Calculated properties

* LuFe2CoC [P4/mmm], on the lattice of ScFe2CoC: GGA-PBEsol elastic tensor component C13 138.1 GPa, elastic tensor component C33 429.4 GPa, elastic tensor component C44 123.0 GPa, maximum spin magnetic moment on a single atom 0.144 Bohr magnetons, Poisson's ratio (Voigt–Reuss–Hill average) 0.268, longitudinal acoustic velocity (polycrystalline average) 6.347 km s⁻¹
* LiLuPtGe [F-43m], on the lattice of LiLuNiGe: HSEsol calculated VBM–CBM gap 1.58 eV
* Cu2CrSe4 [C2]: PBEsol+DMFT maximum long-time d-shell magnetic moment in the paramagnetic phase 0.342 Bohr magnetons, max. instantaneous d moment 2.010 Bohr magnetons, ratio of the quasiparticle effective mass to the band mass 1.185
* C6H6N4O2 [P-1], -1% biaxial strain in the (100) plane: r2SCAN+D3(BJ) lattice constant a 5.032 Å, lattice parameter b 6.955 Å, lattice constant c 9.821 Å, ρ_calc 1.728 g/cm3, average nearest-neighbour interatomic distance 1.151 Å, shortest N–neighbor distance in the first coordination shell 1.013 Å [measured: C6H6N4O2 (P-1): a = 5.025, b = 7.098, c = 10.12 Å (single crystal, 153 K, single-crystal diffraction, on the paper's own axes)]
* Pd5ZnBi [P4/mmm], +1% biaxial strain in the (001) plane: r²SCAN perpendicular strain ε⊥ along the (001) normal -1.373 %
* ordered Cd0.8Zn0.2S [R3m]: vdW-DF2 electron effective mass m* 0.13 m0
* CrSbO4 [Cmmm]: CHGNet 0.3.0 (machine-learned potential) Voigt–Reuss–Hill shear modulus 61.19 GPa, polycrystalline Young's modulus (Hill) 163.1 GPa, Poisson's ratio (Voigt–Reuss–Hill average) 0.333, longitudinal acoustic velocity (polycrystalline average) 6.472 km s⁻¹, transverse wave speed cT in a polycrystalline solid 3.240 km s⁻¹, elastic Debye temperature θD 482.4 K
* FeB-type ZrGe, at 4 GPa: optB86b-vdW density of states N(E) averaged over approximately EF ± 0.2 eV 0.236 states/eV per atom
* H3Se2 [P1]: r2SCAN+D3(BJ) (remark: doubtful: two programs disagree under rev-vdW-DF2) volume 17.0 Å3/atom
* Ta2TiSiC4 [P3m1]: N12 calculated VBM–CBM gap 0.00 eV
* Ta2SnTe4 [Imm2]: GGA-PBEsol calculated VBM–CBM gap 0.00 eV
* Nb2CoZn [P4/mmm]: PET-OMat-S (machine-learned potential) (remark: without LO-TO splitting) maximum zone-center phonon frequency (no LO-TO splitting) 210 cm^-1